DFT results

DFT (PBEsol) run on Ag2LiScCl6 (space group Fm-3m, cubic), pressurized to 6 GPa finished: atomic volume = 20 A^3/atom
DFT (PBE) run on Cr6GaPb (space group Pm-3) finished: atomic volume = 13 A^3/atom
DFT (PBE) run on CaMgAsBr (space group Pmm2, orthorhombic) finished: atomic volume = 34 A^3/atom
DFT (r2SCAN) run on La2LuAl3O9 (space group Cmmm), at 6 GPa finished: atomic volume = 10 A^3/atom
RPBE run on PtCoB2 (space group I-4m2, tetragonal), biaxially strained by +1% in the (001) plane finished: atomic volume = 10 A^3/atom
WC run on RbNaO (space group P4/nmm, tetragonal), pressurized to 3 GPa finished: atomic volume = 20 A^3/atom
PET-OMAD-S (machine-learned potential) run on Ag3CuCl2Br2 (space group R-3m, rhombohedral), pressurized to 1 GPa finished: atomic volume = 20 A^3/atom
DFT (PBEsol) run on zinc phosphide (space group Ia-3, cubic), pressurized to 15 GPa finished: atomic volume = 16 A^3/atom [measured: Zn3P2 (P42/nmc) at ambient pressure: volume 18.59 Å³/atom (diffraction)]
MACE-MPA-0+D3(BJ) (machine-learned potential) run on ordered GaTe0.5Se0.25S0.25 (space group P3m1, trigonal) finished: atomic volume = 26 A^3/atom
DFT (PBE) run on ordered Sn0.5Ge0.5Sb2Te4 (space group Cm, monoclinic) finished: atomic volume = 35 A^3/atom
SevenNet-0 (machine-learned potential) run on ordered Zr0.5Ti0.5Si2 (space group Amm2, orthorhombic), biaxially strained by +2.4% in the (001) plane finished: atomic volume = 16 A^3/atom
MACE-MPA-0 (machine-learned potential) run on copper indium telluride (space group C2/m, monoclinic), biaxially strained by +1% in the (100) plane finished: atomic volume = 26 A^3/atom [measured: unstrained CuInTe2 (I-42d): volume 29.33 Å³/atom (diffraction)]
PET-OMAD-S+D3(BJ) (machine-learned potential) run on ordered ZnS0.5Se0.5 (space group P-4m2, tetragonal) finished: atomic volume = 20 A^3/atom
DFT (PBE) run on ordered Ga0.5Al0.5Bi (space group P3m1, trigonal), -2.4% [0001] uniaxial strain finished: atomic volume = 33 A^3/atom
DFT (PBEsol) run on ordered PbSe0.6Te0.4 (space group C2/m, monoclinic) finished: atomic volume = 30 A^3/atom
vdW-DF run on Ca2ScNbO6 (space group P4/mmm, tetragonal), pressurized to 3 GPa finished: atomic volume = 13 A^3/atom
DFT (PBEsol) run on ordered Ta0.5Nb0.5Ga3 (space group P4/mmm, tetragonal), biaxially strained by +3% in the (001) plane finished: atomic volume = 16 A^3/atom
DFT (PBEsol) run on V5B2Si (space group I4/mcm) finished: atomic volume = 11 A^3/atom [measured: volume 11.38 Å³/atom (diffraction)]
DFT (PBEsol) run on ScCu2GaO4 (space group P-3m1), +1.5% biaxial strain in the (0001) plane finished: atomic volume = 12 A^3/atom
DFT-LDA run on cubic sodium bismuthide finished: atomic volume = 26 A^3/atom
DFT (PBEsol) run on ordered In0.25Ga0.75Sb (space group I-42m, tetragonal), I-42m site ordering finished: atomic volume = 30 A^3/atom
DFT (r2SCAN) run on HfZr2CN2 (space group P3m1, trigonal) finished: atomic volume = 12 A^3/atom
PET-OMat-S (machine-learned potential) run on KHgBr3 (space group R3c, rhombohedral) finished: atomic volume = 34 A^3/atom
DFT (PBEsol) run on Ag2CuSn (space group Pmm2, orthorhombic) finished: atomic volume = 17 A^3/atom
WC run on galena (lead sulfide) (space group Fm-3m, cubic) finished: atomic volume = 26 A^3/atom [measured: volume 25.91 Å³/atom (150 K, diffraction)]
MACE-MPA-0 (machine-learned potential) run on BaSnO2S (space group P4/mmm, tetragonal) finished: atomic volume = 19 A^3/atom
MACE-MPA-0 (machine-learned potential) run on MgCd2 (space group C2/m, monoclinic), biaxially strained by -1% in the (001) plane finished: atomic volume = 22 A^3/atom
DFT (PBEsol) run on β-tin nitride, -1.5% [0001] uniaxial strain finished: atomic volume = 16 A^3/atom
DFT (PBEsol) run on Ni3PdSi4 (space group Pm, monoclinic) finished: atomic volume = 13 A^3/atom
PBE+D3(BJ) run on LiYNCl (space group R3m, rhombohedral) finished: atomic volume = 16 A^3/atom
DFT (PBE) run on MoN (space group P63/mmc) finished: atomic volume = 10 A^3/atom [measured: MoN (P63mc): volume 10.01 Å³/atom (diffraction)]
MACE-MPA-0 (machine-learned potential) run on LaPb2TaO6 (space group C2/m, monoclinic), biaxially strained by -1.5% in the (001) plane finished: atomic volume = 16 A^3/atom